Q: What does r²SCAN give for TiCrC (space group P-62m)?
A: The net magnetization is 0.43 Bohr magnetons per atom.

Measurements on WTe2 (6-layer polytype, Pmn21) find a band gap of 0.03 eV (film, doped, 2 layers, 10 K, ARPES).
Q: What does r2SCAN with spin–orbit coupling give for tungsten telluride (space group #187)?
A: The r²SCAN bandgap including SOC is 0.78 eV.

Q: What does r2SCAN+U+rVV10 give for NaMo2O2Cl6 (space group C2/m)?
A: The calculated energy gap is 0.00 eV.

Q: What does r2SCAN shifted to the HSE06 gap give for Ac4O2Se3F2 (space group #164)?
A: The optical absorption edge at 1 μm⁻¹ (direct transitions only) is 3.43 eV, the calculated E_onset − E_g is 0.13 eV, the optical absorption edge at 10 μm⁻¹ (direct transitions only) is 4.32 eV, the α_dir(589 nm) is 0.00 per μm and the ideal solar cell efficiency for a 0.5 μm thick absorber with direct absorption only is 1.5 %.

Q: What does r²SCAN give for Cr2SeS2 (space group #71)?
A: The AFM–PM transition temperature T_N is 396 K, the mean-field transition temperature T_MF is 505 K, the Curie–Weiss θ is 264 K, the bandwidth of spin-wave excitations is 115 meV and the highest magnon speed is 17 km s⁻¹.

Q: What does r2SCAN+rVV10 give for Sr2ZnSbP (space group P21/m)?
A: The cell volume per atom is 29.7 Å³/atom.

Task: estimate the r²SCAN result for Sc3IrCu2Al3 (space group P-62m).
Answer: 450 nm reflectance 43 %, 550 nm reflectance 51 %, 633 nm reflectance 52 % and 650 nm reflectance 50 %

Q: What does r²SCAN give for Ca3Rh2Cu (space group #123)?
A: The shear modulus μ is 27.3 GPa, the Young's modulus is 71.3 GPa, the ν is 0.30, the calculated density is 5.29 g/cc, the K is 60.9 GPa and the Ranganathan–Ostoja-Starzewski anisotropy index is 0.32.